IBrCl2 [P-1, triclinic] (at 4 GPa) was studied in HSE06+D3 (remark: without LO-TO splitting), where its highest Γ-point phonon frequency equals 337 cm⁻¹.
chalcopyrite ZnGeAs2 [I-42d] (+3.6% biaxial strain in the (001) plane, other dimensions held) was studied in DFT-HSE06, where its calculated bandgap equals 0.4 eV. In the lab, unstrained ZnGeAs2 (chalcopyrite, I-42d) shows a band gap of 1.15 eV (300 K).
Within PET-OMat-S (machine-learned potential), rutile vanadium dioxide (+2% uniaxial strain along [110], other dimensions held) (remark: doubtful: it relaxed to a cell whose proportions differ from the given one's by over 8%) is found to have a wavenumber of the lowest-lying optical phonon at the Brillouin zone centre (negative if imaginary) of 142.8 cm⁻¹.
Within HISS, FePd2Cu [P4/mmm, tetragonal] (+1.5% uniaxial strain along [001]) (remark: doubtful: it relaxed to a cell whose proportions differ from the given one's by over 8%) is found to have an average DOS within approximately ±0.2 eV of the Fermi level of 0.201 states/eV per atom, a spin polarization P close to the Fermi level of -9.37 %, a largest local spin magnetic moment μ_spin of 3.639 Bohr magnetons and an axial stress under uniaxial loading (tensile positive) of 3.904 GPa.
Within mBEEF, K2NiF4-type barium orthostannate (-1% uniaxial strain along [001]) is found to have a ΔE vs. the undeformed cell of 0.455 meV per atom and an axial stress under uniaxial loading (tensile positive) of -1.514 GPa.
Na3IF2 [P-3m1, trigonal] was studied in DFT (LDA), where its elastic tensor component C33 equals 34.90 GPa, its elastic tensor component C44 equals 25.18 GPa, its Poisson's ratio (Voigt–Reuss–Hill average) equals 0.284, its aggregate compressional wave velocity VP equals 3.947 km/s, its speed of sound (shear waves, polycrystal) equals 2.166 km/s and its ΘD (elastic) equals 278.1 K.
Cu3Au-type ZrPt3 was studied in PET-OMat-S (machine-learned potential), where its volume per atom equals 17 Å^3/atom. In experiments on ZrPt3 (Pm-3m), the volume is 15.88 Å³/atom (diffraction).
Within PET-OMat-S (machine-learned potential), Sr2PtZn [R3m] is found to have a bulk modulus B0 of 34 GPa.
CaTaNO2 [P4mm, tetragonal] was studied in SevenNet-0+D3(BJ) (machine-learned potential) (remark: doubtful: it relaxed to a cell whose proportions differ from the given one's by over 8%), where its wavenumber of the lowest-lying optical phonon at the Brillouin zone centre (negative if imaginary) equals 80.43 cm⁻¹.
NbSbP2O10 [P4mm] (-1.6% biaxial strain in the (001) plane) was studied in DFT-r2SCAN, where its volume per atom equals 11 Å^3/atom.
lithium niobite (LiNbO2) was studied in PBEsol+DMFT, where its largest lasting magnetic moment of any d shell in the paramagnetic regime equals 0.000 Bohr magnetons and its max. instantaneous d moment equals 1.511 Bohr magnetons.
tellurium disulfide [P-3m1, trigonal] (+1.5% biaxial strain in the (0001) plane) was studied in TASK, where its calculated minimum direct energy gap equals 0.828 eV.
Within r²SCAN+rVV10, Sn3Te2I2 [C2/m, monoclinic] is found to have a volume per atom of 37 Å^3/atom.
CaWSe4 [I41/a, tetragonal] was studied in DFT-r2SCAN (remark: doubtful), where its mean electronic dielectric constant ε∞ equals 7.603 and its zero-frequency electronic refractive index (directional average) equals 2.757.
Within DFT (LDA), Sc3Bi2 [R-3m, rhombohedral] is found to have a ΔHf of -0.5 eV/atom.
AgZn2InSe4 [I-42m, tetragonal] was studied in DFT-PBEsol, where its Voigt–Reuss–Hill shear modulus equals 20.40 GPa, its modulus of elasticity (Hill average) equals 54.92 GPa, its elastic tensor component C11 equals 75.13 GPa, its elastic tensor component C12 equals 50.40 GPa and its elastic tensor component C13 equals 51.44 GPa.
Within PET-OMat-S (machine-learned potential), GaAl3N3As [Pm] (+1.6% uniaxial strain along [100], other dimensions held) is found to have a wavenumber of the lowest-lying optical phonon at the Brillouin zone centre (negative if imaginary) of 108.2 cm⁻¹.
Within DFT (LDA), HfNb2Mn3 [P4/mmm, tetragonal] is found to have a volume per atom of 14 Å^3/atom.
YbLu3Co8 [P-4m2, tetragonal] was studied in DFT-PBEsol (remark: doubtful), where its average DOS within approximately ±0.4 eV of the Fermi level equals 1.622 states/eV per atom and its alloy formation enthalpy from the Fd-3m parent compounds YbCo2 and LuCo2 equals 1.425 meV per atom.
Within Stillinger-Weber (force field), CdZn4Se4Te [Imm2, orthorhombic] (at 2 GPa) (remark: without LO-TO splitting) is found to have a highest Γ-point phonon frequency of 338 cm⁻¹.
Within DFT-PBEsol, CsSiSe3 [P-1, triclinic] is found to have a wavenumber of the lowest-lying optical phonon at the Brillouin zone centre (negative if imaginary) of 33.87 cm⁻¹.
Within DFT-PBEsol, CrMo3Ru2 [R-3m, rhombohedral] is found to have a ΔHf of 0.3 eV/atom.
Within DFT-r2SCAN, AgPN2 [I-42d, tetragonal] (at 4 GPa) is found to have a relative volume variation of -1.920 %.
Within PBE0-1/3, IrPS [P213, cubic] is found to have a calculated minimum direct energy gap of 4.731 eV.
Ti2BN [Cmcm] (+0.75% shear strain between [100] and [010]) was studied in DFT-r2SCAN, where its wavenumber of the lowest-lying optical phonon at the Brillouin zone centre (negative if imaginary) equals 181.2 cm⁻¹.
LaNiMnGe2 [F222, orthorhombic] was studied in DFT-PBEsol, where its volume per atom equals 18 Å^3/atom.
Within MACE-MPA-0 (machine-learned potential), NaTl3Br4 [Cmmm, orthorhombic] (+2% uniaxial strain along [010]) is found to have a volume per atom of 37 Å^3/atom.
Within DFT-PBEsol, Ga4SnSb2Te [I-42m, tetragonal] (at 2 GPa) is found to have a volume per atom of 28 Å^3/atom.
Within MACE-MPA-0 (machine-learned potential), AuInAg2 [P4mm, tetragonal] is found to have an elastic tensor component C11 of 72.77 GPa, an elastic tensor component C12 of 75.42 GPa, an elastic tensor component C13 of 70.28 GPa, an elastic tensor component C33 of 122.4 GPa and an elastic tensor component C44 of 26.17 GPa.
Na2HgBr2I2 [P1, triclinic] was studied in HSE03+SOC, where its calculated bandgap equals 3.0 eV.
Hf4AsGeN2 [P-6m2, hexagonal] was studied in DFT-PBEsol (remark: without LO-TO splitting), where its highest Γ-point phonon frequency equals 518 cm⁻¹.
Li4AgCl5 [R3m, rhombohedral] was studied in DFT-PBEsol, where its volume per atom equals 21 Å^3/atom.